Calculations on LaTeF (space group P4/nmm) with SevenNet-0+D3(BJ) (machine-learned potential) yield a volume per atom of 22.7 Å³ per atom.
Calculations on BaAg$_2$SnSe$_4$(010) surface (space group I222) (7.7 Å thick) with PBE yield a CBM depth below vacuum of 4.09 eV.
Calculations on Sc$_2$TaNbN$_4$O$_2$ (space group Amm2) with PBE (remark: doubtful) yield a hole effective mass m$_h$* harmonically averaged over directions of 0.597 m₀.
Calculations on InTe (space group R3m) with PBE+D3 yield a computed smallest direct gap of 0.245 eV. In experiments on InTe (I4/mcm), the band gap is 0.22 eV (polycrystal, optical absorption).
Calculations on MgAl$_2$ (space group Cmmm) with EAM (force field) yield a volume per atom of 18.2 Å³ per atom.
Calculations on a neutral W vacancy in 2H-WSe2 (space group P63/mmc) (under +0.5% of biaxial strain in the (0001) plane, 24-atom cell) with HSE06 (remark: doubtful: the moment doesn't fit the electron count, so bands are partly filled on this k-mesh) yield a computed E$_{LUMO}$ − E$_{HOMO}$ of 0.000 eV, a net spin magnetisation per cell of 1.5 Bohr magnetons and a max. atomic spin moment m$_s$ of 0.145 Bohr magnetons.
With HSE06@PBE, we obtain for a sheet of orthorhombic SiP (space group Cmc21) (2 layers) a valence band maximum below the vacuum level of 5.79 eV.
With HSE06@PBE, we obtain for the (11-20) surface of CuPt-ordered InAlP2 (space group R3m) (4.1 Å film) a computed smallest direct gap of 2.896 eV. As measured, In0.5Al0.5P (zincblende random alloy, F-43m) has a smallest direct gap of 2.6 eV (film, low-temperature optical absorption).
With PBE, we obtain for As substituting for Ge in a sheet of Al2GeI2 (1 in 7) a lattice parameter a of 3.932 Å, a vertical distance between the top and bottom atoms of 6.614 Å, an average nearest-neighbor distance at the 6-coordinate dopant site of 2.660 Å and an areal strain based on area per atom of 0.360 %.
With PBEsol, we obtain for NiGe(010) surface (space group Pmmn) (8.4 Å thick) a vacuum work function of 4.54 eV.
Calculations on Sr on the Rb site in RbZn$_4$As$_3$ (space group P4/mmm) (1 in every 4 substituted) with TPSS (remark: doubtful: it includes the strain energy of another functional's geometry) yield an energy of substitution of -0.41 eV.
Calculations on AlSb(110) surface (4.4 Å thick) with PBEsol+D3(BJ) (remark: doubtful: it includes the strain energy of another functional's geometry) yield a surface energy γ of 0.72 J m⁻².
With WC, we obtain for ordered Hf$_{0.5}$Zr$_{0.5}$N (space group P4/mmm) a density of states within about 0.4 eV of the Fermi energy of 0.300 states/eV per atom.
Calculations on a neutral Na vacancy in Na$_2$MnCl$_4$ (space group Pbam) (relative to the pure elements, supercell of 28 atoms) with PBEsol yield a defect formation energy of 2.99 eV.
With PBE, we obtain for the (100) surface of Ga4AlAs5 (space group Imm2) (8.1 Å film) a valence band maximum below the vacuum level of 5.02 eV.
With LDA, we obtain for ordered In$_{0.5}$Ga$_{0.5}$P(100) surface (space group Pmn2$_1$) (4.0 Å thick) a CBM depth below vacuum of 3.97 eV.
With r²SCAN+D3(BJ), we obtain for InGaS$_3$(010) surface (space group Cm) (7.6 Å thick) a CBM depth below vacuum of 4.48 eV.
With LDA, we obtain for In$_2$AlAs$_2$Sb (space group Imm2) a volume per atom of 27.4 Å³ per atom.
Calculations on a free-standing 2D crystal of Bi$_3$SbTe$_6$ (space group Cm) (N = 3 layers) with PBE+D3(BJ) yield a cleavage energy E$_{cl}$ of 0.44 J m⁻².
With PBEsol, we obtain for Ge on the Sn site in A15 Zr$_3$Sn (1 in every 8 substituted) a density of states within about 0.4 eV of the Fermi energy of 1.261 states/eV per atom.
Calculations on Mo$_3$Se$_2$S$_4$ (space group P1) with LDA yield a volume per atom of 17.8 Å³ per atom.
Calculations on D019 WCo$_3$(0001) surface (space group P6$_3$/mmc) (8.2 Å thick) with PBE yield a magnetization M of 0.33 μB per atom.
With AM05, we obtain for h-WO$_3$(11$\bar{2}$0) surface (space group P6/mmm) (12.4 Å thick) a valence band maximum below the vacuum level of 6.83 eV.
Calculations on Sb substituting for Te in Mg2SeTe (space group Pmn21) (1 in 8) with LDA (remark: doubtful: the moment doesn't fit the electron count, so bands are partly filled on this k-mesh) yield a net spin magnetisation per cell of 0.851 Bohr magnetons and a max. atomic spin moment m$_s$ of 0.194 Bohr magnetons.